r2SCAN predicts that SmCoGa5 (space group P4/mmm) has a bulk modulus B0 of 94 GPa.
r2SCAN predicts that Sc4Ir3Hg3 (space group P4/mmm) has a bulk modulus B0 of 93 GPa.
Measurements on MnNi3 (Pm-3m) find an ordered moment of 3.15 μB (for Mn, atomically ordered alloy, approximate value) and a saturation magnetisation of 1.09 T (0 K, atomically ordered, absolute saturation). r2SCAN gives MnNi3 (space group I4/mmm) (remark: the magnetic order is undecided) a highest magnetic moment on any atom of 3.51 μ_B, a μ0M of 1.46 T, an abs((N_↑ − N_↓)/(N_↑ + N_↓)) at EF of 65 % and a ferromagnetic stabilization energy relative to the lowest competing magnetic order of 1 meV per magnetic atom.
a calculation of effective masses (r2SCAN on HSE06's structure, without spin-orbit coupling) predicts that Ba2Ge3SiO10 (space group P21) has a direction-averaged hole mass of 19.91 m_e, a minimum eigenvalue of the hole effective-mass tensor of 10.50 m_e, a m*_DOS,h of 12.16 m_e, an energy separation between the highest and second-highest valence bands at the VBM k-point of 0.05 eV, a minimum splitting between the top two valence bands near the VBM of 0.00 eV and a splitting between the spin-up and spin-down valence band maxima of 0.00 eV.
r2SCAN gives stillwellite-type SrBPO5 a formation enthalpy of -2.91 eV atom⁻¹.
optB88-vdW gives Li14Pt5B10C10 (space group R-3m) a magnetic moment per atom of 0.00 μB per atom.
optB86b-vdW predicts that Y2I2Cl (space group C2/m) has a crystal density of 4.63 g cm⁻³ and a ΔE vs. competing phases of 42 meV/atom.
r2SCAN+rVV10 gives GaAl6Sb7 (space group R3) a formation enthalpy of -0.23 eV atom⁻¹.
Experimentally, GaTaO4 (P2/c) has a band gap of 4.61 eV (powder, diffuse reflectance). HSEsol gives GaTaO4 (space group I41md) a theoretical smallest valence-to-conduction band separation at the same k-point of 4.02 eV, a theoretical SOC-corrected band gap of 4.01 eV, a crystal density of 8.20 g cm⁻³ and a ΔE vs. competing phases of 41 meV/atom.
HSEsol gives Be4BPS4 (space group R3m) a theoretical smallest valence-to-conduction band separation at the same k-point of 4.38 eV, a crystal density of 2.53 g cm⁻³ and a ΔE vs. competing phases of 89 meV/atom.
r2SCAN predicts that Al26O38(O2) (space group C2/m) has a formation enthalpy of -3.21 eV atom⁻¹.
r2SCAN+rVV10 predicts that SrPdO3 (space group Pnma) has a crystal density of 6.54 g cm⁻³, a ΔE vs. competing phases of -36 meV/atom and an E_coh of 4.70 eV atom⁻¹.